Q: What does HSE06 give for corundum V2O3 (R-3c) (+2.4% uniaxial strain along [0001])?
A: The calculated band gap E$_{g}$ is 0.00 eV.
Experiment gives unstrained V2O3 (C2/c) a band gap of 0.6 eV (at an unstated temperature).

Task: estimate the r2SCAN result for Al$_{2}$S$_{2}$Te (I4$_{1}$md).
Answer: atomic volume 25.7 Å³ per atom

Task: estimate the GFN1-xTB (tight binding) result for CoAuNi$_{2}$Si$_{4}$ (Pm) (biaxial ε$_{∥}$ = -2%, (001) plane) (remark: doubtful: it relaxed to a cell whose proportions differ from the given one's by over 8%).
Answer: atomic volume 14.1 Å³ per atom

Q: What does rev-vdW-DF2 give for WMo$_{3}$S$_{4}$Se$_{4}$ (P3m1) (+1.8% [11$\bar{2}$0]/[1$\bar{1}$00] shear strain) (remark: doubtful: the gap is so narrow that the bands may be inverted)?
A: The electron effective mass m* is 0.64 m_e.

Q: What does rev-vdW-DF2 give for WMoS$_{3}$Se (R3m)?
A: The atomic volume is 18.5 Å³ per atom.

Q: What does r2SCAN give for hexagonal Mg$_{2}$Ni (at 20 GPa)?
A: The density of electronic states g(E) within roughly 0.4 eV on either side of the Fermi level is 0.396 states/eV per atom.

Task: estimate the PBE result for Mg$_{4}$ZnO$_{5}$ (R$\bar{3}$m) (ε$_{biax}$ = +3% in the (10$\bar{1}$0) plane, all other strains zero).
Answer: harmonic average of the effective mass of holes over crystal directions 1.153 m_e, ΔE vs. the undeformed cell 19.28 meV/atom and mean biaxial stress (tension positive) 9.880 GPa

Q: What does MACE-MPA-0 (machine-learned potential) give for Cd$_{2}$SeTe (R$\bar{3}$m)?
A: The atomic volume is 26.3 Å³ per atom.

Q: What does PBE give for rock-salt titanium mononitride (Fm$\bar{3}$m) (remark: without LO-TO splitting)?
A: The highest phonon wavenumber at q = 0 (without LO–TO splitting) is 505 cm⁻¹.

Q: What does PBEsol give for EuAu3 (Fm-3m)?
A: The a-axis lattice constant is 6.879 Å, the ρ is 15.16 g/cm3 and the average nearest-neighbour interatomic distance is 2.979 Å.

Q: What does PET-OMat-S (machine-learned potential) give for anti-Ruddlesden–Popper Ca4As2O (I4/mmm)?
A: The Hill shear modulus is 41.14 GPa, the Hill-averaged Young's modulus is 99.49 GPa, the elastic tensor component C$_{11}$ is 121.7 GPa, the elastic tensor component C$_{12}$ is 24.00 GPa, the elastic tensor component C$_{13}$ is 28.89 GPa and the elastic tensor component C$_{33}$ is 106.3 GPa.

Q: What does PET-OMat-S (machine-learned potential) give for In$_{3}$GaN$_{4}$ (P3m1) (biaxial ε$_{∥}$ = +1.5%, (0001) plane)?
A: The ΔE vs. the undeformed cell is 5.126 meV/atom and the mean biaxial stress (tension positive) is 3.596 GPa.